NbAs (I41md) / HISS / theoretical band gap 0.00 eV; vs experiment: band gap 0 eV (metallic, no gap)
Nb3Se2Te4 (P3m1), at a pressure of 4 GPa / r²SCAN+rVV10+SOC / theoretical band gap 0.00 eV
Sn2GePb5 (R3m) / DFT (PBEsol) / theoretical band gap 0.00 eV
Cs3FI2 (P-3m1), fixed Cs3FBr2 cell / BLYP / theoretical band gap 3.96 eV